tetragonal scheelite BiVO4 / AM05 / volume 13 Å³ per atom; vs measured: BiVO4 (Pbcn): volume = 13.51 Å³/atom (diffraction)
B2 YCu / optB86b-vdW / volume 20 Å³ per atom
orthorhombic K2CuNbS4 (Fddd, no. 70) / rev-vdW-DF2 / volume 26 Å³ per atom; vs measured: volume = 26.50 Å³/atom (diffraction)
B19 TiPd (Pmma, no. 51) / PBE0 / volume 16 Å³ per atom; vs measured: TiPd (Pm-3m): volume = 16.08 Å³/atom (diffraction)
SrCrO4 (P21/c) / r2SCAN+D3 / volume 14 Å³ per atom; vs measured: volume = 14.26 Å³/atom (diffraction)
orthorhombic perovskite NaMgF3 / HSE / volume 11 Å³ per atom; vs measured: volume = 11.27 Å³/atom (275 K, diffraction)
cubic perovskite RbMnF3 / HSE / volume 15 Å³ per atom
half-Heusler HfCoSb / revPBE / volume 19 Å³ per atom
tetragonal Eu2ZnGe2OS6 (P-42_1m, no. 113) / GGA-PBE / volume 23 Å³ per atom
1T-TiS2 (P-3m1) / HSE06+D3 / volume 18 Å³ per atom; vs measured: volume = 19.14 Å³/atom (diffraction)
FeSi-type MnSi / PET-OMATPES (a learned potential that was trained on r2SCAN), at its own relaxed structure and not DFT's / volume 11 Å³ per atom; vs measured: volume = 11.84 Å³/atom (diffraction)
karrooite (MgTi2O5) / SCAN / volume 11 Å³ per atom; vs measured: volume = 11.37 Å³/atom (diffraction)
Cs2ZnGe3Te8 (P212121) / PBE+D3 / volume 35 Å³ per atom; vs measured: volume = 35.86 Å³/atom (293 K, diffraction)
Sc5Sn3 (P63/mcm) / AM05 / volume 23 Å³ per atom; vs measured: volume = 22.85 Å³/atom (diffraction)
CeSi (Pnma) / MACE-MPA-0 (a learned potential that was trained on PBE), at its own relaxed structure and not DFT's / volume 23 Å³ per atom; vs measured: volume = 24.42 Å³/atom (diffraction)
L12 YPd3 / GGA-PBE / volume 18 Å³ per atom; vs measured: volume = 16.83 Å³/atom (diffraction)
spinel CdCr2Se4 / r2SCAN+D3 (remark: D3 may have made this false) / volume 22 Å³ per atom; vs measured: volume = 22.12 Å³/atom (diffraction)
tetragonal Li2TiGeO5 (P4/nmm, no. 129) / PBE0 / volume 11 Å³ per atom
alpha-Mn2O3 (Pbca, no. 61) / HSEsol / volume 10 Å³ per atom; vs measured: volume = 10.44 Å³/atom (diffraction)
K2Si4O9 (P63/m) / r²SCAN / volume 12 Å³ per atom; vs measured: volume = 12.00 Å³/atom (diffraction)
rhombohedral KBiSe2 (R-3m, no. 166) / AM05 / volume 30 Å³ per atom; vs measured: volume = 30.22 Å³/atom (298 K, diffraction)
B2 HfCo (Pm-3m) / r2SCAN+D4 / volume 16 Å³ per atom; vs measured: volume = 15.84 Å³/atom (diffraction)
δ-AuSn (P6_3/mmc, no. 194) / SCAN / volume 22 Å³ per atom; vs measured: volume = 22.35 Å³/atom (diffraction)
wurtz-kesterite Li2ZnSnSe4 / BLYP / volume 27 Å³ per atom; vs measured: volume = 24.45 Å³/atom (296 K, diffraction)